compound	symmetry	system	experiment	theory	result
Ir$_5$Se$_8$Tl	C2/m	-	-	HSE06	calculated electronic band gap 0.77 eV
cesium hexachlorotantalate	R-3	-	-	PBE	net spin moment 0.00 μB/atom
Cu2CdHfTe4	P-42m	-	-	r²SCAN	volume 30.1 Å³/atom
BaSb$_2$Zn	I4/mmm	-	-	r²SCAN	modulus of rigidity 25 GPa; modulus of elasticity 63 GPa
BaCdSb$_2$Yb	Cmc2$_1$	-	-	r²SCAN	volume 32.9 Å³/atom
Br$_{11}$Hg$_5$Tl	C2/m	-	-	r2SCAN+rVV10	volumetric mass density 6.56 g/cm^3; E$_{compound}$ − E$_{competing}$ phases 7 meV/atom; cohesive energy E$_c$ 1.90 eV per atom
Li$_4$S$_5$Sb$_2$	C2/m	-	-	r²SCAN	enthalpy of formation -0.94 eV per atom
Fe$_5$Si$_2$V	P4/mmm	-	-	PBE	enthalpy of formation -0.41 eV per atom
silicon	Ia-3	-	density 2.559 g/cm³ (Si-III (gamma), cubic, metastable, after pressure release)	r²SCAN	volumetric mass density 2.54 g/cm^3; E$_{compound}$ − E$_{competing}$ phases 187 meV/atom; Fermi-level density of states 0.04 per eV per atom
Ba$_2$BiLuO$_6$	R-3	species: O2, start: crystal	-	PBE	decomposition energy per O$_2$ released 3.06 eV per molecule; first-step weight loss due to O$_2$ release 2.1 %
B$_2$Cr$_2$Si	P6$_3$/mmc	-	-	r²SCAN	enthalpy of formation -0.28 eV per atom
I$_5$Si$_2$	P-1	-	-	r2SCAN+D4	volume 41.1 Å³/atom
CuF$_4$Sr	I4/mcm	-	volume 14.16 Å³/atom (diffraction)	PBEsol	volume 14.0 Å³/atom
Fe$_9$Si$_2$Ti$_7$	R-3m	-	-	r²SCAN	maximum on-site magnetic moment 2.23 μ_B; net magnetization 0.56 T; magnitude of the spin polarisation P at the Fermi energy 26 %
AsBaGePd$_2$	I4/mmm	-	-	r²SCAN	volumetric mass density 7.84 g/cm^3; E$_{compound}$ − E$_{competing}$ phases 53 meV/atom; cohesive energy E$_c$ 4.18 eV per atom; Fermi-level density of states 0.38 per eV per atom
BV$_2$	I4/mcm	-	-	PBE	volumetric mass density 5.92 g/cm^3; E$_{compound}$ − E$_{competing}$ phases 52 meV/atom; cohesive energy E$_c$ 6.23 eV per atom; Fermi-level density of states 0.65 per eV per atom
CuMnO$_2$	C2/m	-	density 5.3 g/cm³ (crednerite)	r²SCAN	volumetric mass density 5.46 g/cm^3; cohesive energy E$_c$ 4.72 eV per atom
LiTaO2	P63/mmc	-	-	HSEsol	calculated electronic band gap 2.73 eV
AsGeSbTe	R3m	-	-	vdW-DF3-opt2	volumetric mass density 6.13 g/cm^3; E$_{compound}$ − E$_{competing}$ phases 28 meV/atom; Fermi-level density of states 0.06 per eV per atom
Bi2O3	C2	-	Bi2O3 (P-421c): volume 16.88 Å³/atom (diffraction)	r2SCAN+D4	volume 16.8 Å³/atom
Sr2SiSe4	Ama2	-	-	r²SCAN	high-frequency dielectric constant ε$_∞$ (r2SCAN) 5.10
AsLuS	P4/nmm	-	-	r²SCAN	volumetric mass density 7.98 g/cm^3; E$_{compound}$ − E$_{competing}$ phases -1 meV/atom; cohesive energy E$_c$ 5.05 eV per atom; Fermi-level density of states 0.069 per eV per atom
ClCo$_2$Te$_2$Tl$_2$	Cmmm	-	-	r2SCAN+rVV10	enthalpy of formation -0.38 eV per atom
Al$_2$SnTe$_4$	C2/c	-	-	HSE06	calculated minimum direct band gap 2.01 eV